Calculated properties

[SevenNet-l3i5 (machine-learned potential)] Ti3Cu4 in I4/mmm: volume = 14.0 Å³/atom [lab value: volume = 13.86 Å³/atom (diffraction)]
[OFR2] CrB2 in R-3m, (10-10)-plane biaxial strain: +1.2%: volume = 7.9 Å³/atom [lab value: unstrained CrB2 (P6/mmm): volume = 7.82 Å³/atom (diffraction)]
[r2SCAN+D3(BJ)-ATM] Ti4SnSiC2 in P-6m2, -1% uniaxial deformation along [11-20]: volume = 13.6 Å³/atom
[HSE06] NaYSSe in R3m: volume = 24.1 Å³/atom